Crystal, Space group, Case, Method, Remark, Electron affinity χ [eV], lab value
LiBiI4(110) slab, "Imma, No. 74", 12.5 Å thick, PBE, -, 4.30, -
cesium cadmium tribromide(10-10) slab, "P6_3/mmc, No. 194", 6.6 Å thick, HSE06@PBE, -, 2.18, -
lead monoselenide, -, "film, in (110) orientation,, film thickness ~9 Å", PBEsol, -, 3.73, -
aluminium arsenide, -, "film, in (110) orientation,, ~14 Å thick, outermost As replaced by Sb", PBE0@PBE, -, 3.96, -
ZrO2, Pca21, "(100) surface, 10.5 Å film", PBE, doubtful: a label or description may not fit the structure that was computed, 3.70, ZrO2 (phase not stated): electron affinity 2.07 eV
SrCa2MgPb2(100) slab, "Pmn2_1, No. 31", 7.6 Å thick, PBEsol, -, 2.86, -
Al4P3As, Cm, "(010) surface, 7.8 Å film", PBE0@PBE, -, 3.80, -
RbBr, Pm-3m, "(110) surface, 11.2 Å film", LDA, -, 1.75, -
cadmium indium selenide(101) slab, "I-42m, No. 121", 10.4 Å thick, PBE, -, 4.47, -
BeGeAs2, R3m, "(11-20) surface, 3.8 Å film", PBE+rVV10L, -, 4.42, -
KCuS2(100) slab, "Cmcm, No. 63", 13.5 Å thick, PBEsol, -, 4.40, -
InGaS2, R3m, "sheet, 3 layers", LDA, doubtful, 4.27, -
CdInAlS4, "R3m, No. 160", "two-dimensional crystal, 1 ML", LDA, doubtful, 4.70, -
K4HgP2(11-20) slab, "R-3m, No. 166", 11.2 Å thick, PBEsol, -, 2.06, -
Rh2O3(II)-type diindium trioxide(010) slab, -, 8.3 Å thick, BLYP, -, 5.62, In2O3 (Ia-3): electron affinity 4.5 eV
GeSiO4(010) slab, "Cmmm, No. 65", 15.3 Å thick, PBEsol, -, 5.38, -
diantimony tritelluride, "R-3m, No. 166", "two-dimensional crystal, number of layers: 3", PBE+D3(BJ), -, 4.32, -
zinc-blende InSb, F-43m, "(110) surface, 6.9 Å film", r2SCAN, -, 4.35, "electron affinity 4.59 eV (single crystal, (110) face, photoelectric threshold minus gap)"
wurtzite GaN, P63mc, "(10-10) surface, 5.5 Å film", r²SCAN+D4, -, 3.68, "electron affinity 4.06 eV ((10-10) face, scanning tunnelling spectroscopy in vacuum)"
ScInO3(11-20) slab, "R3c, No. 161", 5.4 Å thick, PBEsol, -, 4.51, -
Ga2Al3As2Sb3, Cm, "(010) surface, 8.5 Å film", PW91, -, 3.85, -
MgZn4O5, C2/m, "(100) surface, 8.7 Å film", HSEsol, -, 4.68, "Zn0.8Mg0.2O (P63mc): electron affinity 3.7 eV (film, UPS and UV-vis Tauc gap)"
SnSi3(100) slab, "C2/m, No. 12", "slab thickness 6.6 Å, H-passivated", HSE06@PBE, -, 3.28, -
wurtzite aluminum monophosphide(10-10) slab, -, 6.6 Å thick, PBE+D3(BJ), -, 3.80, -
α-quartz germanium(IV) oxide(0001) slab, "P3_121, No. 152", 7.6 Å thick, HSE06@PBE, -, 5.06, -
gallium monophosphide, -, "film, in (110) orientation,, ~10 Å thick, outermost P replaced by Sb", r2SCAN, -, 4.10, -
NbMo2ReS8, "Pm, No. 6", "two-dimensional crystal, 1 ML", PBE+D3(BJ), -, 4.42, -
delafossite CuInO2, R-3m, "(11-20) surface, 10.1 Å film", r2SCAN, -, 4.02, -
NaCl-type barium monotelluride(110) slab, -, 7.5 Å thick, PBEsol, -, 2.77, "BaTe (cubic, Fm-3m): electron affinity 1.43 eV (298 K)"
rock-salt silver monochloride(001) slab, "Fm-3m, No. 225", 8.4 Å thick, PBE+D3, -, 4.44, AgCl (Fm-3m): electron affinity 3 eV
InGaAlAs3(10-10) slab, "P6_3mc, No. 186", 3.5 Å thick, LDA, -, 3.73, -
NiWO4, P2/c, "(001) surface, 7.4 Å film", PBE, -, 6.73, -